First-principles data

At the HSE06 level, Ge3SnSe2Te2 (#99) (+1.6% uniaxial strain along [110], other dimensions held) shows a computed band-gap energy of 0.60 eV. According to HSEsol, β-O (+1% biaxial strain in the (0001) plane) has a computed band-gap energy of 4.23 eV. According to HSE06, Zr2TaGe6 (C222) has a computed band-gap energy of 0.00 eV. At the PBEsol level, Mn2CoPd6 (#69) shows a computed band-gap energy of 0.00 eV. According to HSE06, Au3Ag (#25) has a computed band-gap energy of 0.00 eV. At the optPBE-vdW level, Zr6O3N (#155) (R32 order with 50% unlike pairs) shows a computed band-gap energy of 0.00 eV. At the RS-DDH level, KRb5Ag2Br4 (#12) (-0.75% uniaxial strain along [100]) shows a computed band-gap energy of 3.30 eV. According to r2SCAN, HfZr3Ti3Mg (P3m1) has a computed band-gap energy of 0.00 eV. According to HSE06, MgTa2S4 (#44) (at 16 GPa) has a computed band-gap energy of 0.56 eV. At the TASK level, C20H14S2 (#14) shows a computed band-gap energy of 1.58 eV. At the HSE06 level, Ca2Pd2GaSn3 (#8) (at 0.5 GPa) shows a computed band-gap energy of 0.00 eV. According to PBEsol, CaO (#194) has a computed band-gap energy of 3.10 eV. When CaO (Fm-3m) is measured, the band gap is 7.0 eV. At the HISS level, Cu4PbSiS4Se2 (#8) (-2.4% biaxial strain in the (001) plane) (remark: doubtful) shows a computed band-gap energy of 0.31 eV. According to WC, Hf2Zr2CN3 (#156) has a computed band-gap energy of 0.00 eV. According to r2SCAN, GdCoPb5 (#123) (+2% biaxial strain in the (001) plane, other dimensions held) has a computed band-gap energy of 0.00 eV. According to PBE0-1/3, Cd6S2Se3Te (Cm) (+0.8% biaxial strain in the (001) plane) has a computed band-gap energy of 2.46 eV.